{"compound": "YNi2B2", "space_group": "Fddd", "system": "-2% uniaxial strain along [001]", "method": "DFT-HSE06", "theoretical bandgap [eV]": 0.00}
{"compound": "CCl₃F₃Ge", "space_group": "C2/m", "system": "+3% uniaxial strain along [100], other dimensions held", "method": "HSE06+D3", "theoretical bandgap [eV]": 6.48}
{"compound": "cotunnite (PbCl2)", "space_group": "Pnma", "method": "DD-RSH-CAM", "theoretical bandgap [eV]": 5.47, "expt.": "band gap 4.86 eV (probably a direct gap, at an unstated temperature, from optical spectra, on microcrystals embedded in NaCl)"}
{"compound": "PdFeCl₄", "space_group": "I4̄", "system": "spins parallel", "method": "WC", "theoretical bandgap [eV]": 0.00}
{"compound": "Rh3Co4Ni", "space_group": "Pm", "method": "DFT-PBEsol", "theoretical bandgap [eV]": 0.00}
{"compound": "FeIr₃", "space_group": "P6₃/mmc", "method": "DFT-HSE06", "remark": "not the ground state", "theoretical bandgap [eV]": 0.00}
{"compound": "Sc₄FeZn", "space_group": "P4/mmm", "system": "on the lattice of Ti4FeZn", "method": "DFT-HSE06", "theoretical bandgap [eV]": 0.00}
{"compound": "Fe2Ni9Cu", "space_group": "P4/mmm", "method": "DFT-r2SCAN", "theoretical bandgap [eV]": 0.00}
{"compound": "Ru₆CoNi₃", "space_group": "P4mm", "system": "-3.6% biaxial strain in the (001) plane", "method": "PBEsol+DMFT", "theoretical bandgap [eV]": 0.00}
{"compound": "NaCrHfTe₄", "space_group": "Cm", "system": "spins alternating (010) planes", "method": "DFT-HSE06", "theoretical bandgap [eV]": 0.59}
{"compound": "FeCu₂", "space_group": "Fmmm", "system": "+1.5% biaxial strain in the (001) plane, other dimensions held", "method": "DFT-r2SCAN", "remark": "not the ground state", "theoretical bandgap [eV]": 0.00}
{"compound": "orthorhombic Ag₃Sn", "system": "-2% biaxial strain in the (100) plane", "method": "HISS", "theoretical bandgap [eV]": 0.00, "expt.": "unstrained Ag3Sn (Pmmn): band gap 0 eV (a metal, no gap)"}